Calculated properties

compound & space group & functional & formation enthalpy [eV atom⁻¹] & measured \\
\hline
PbRh & P$\bar{6}$2m & DFT-r2SCAN & -0.2 & PbRh (P6/mmm): formation enthalpy -33 kJ/mol (high-temperature direct synthesis calorimetry) \\
Ba3Hf2SnO9 & P-3m1 & DFT-r2SCAN & -3.3 & - \\
Na$_{2}$BrCl & R$\bar{3}$m & DFT-PBE & -1.7 & - \\
BeCsSbF$_{6}$ & P2$_{1}$ & DFT-r2SCAN & -3.0 & - \\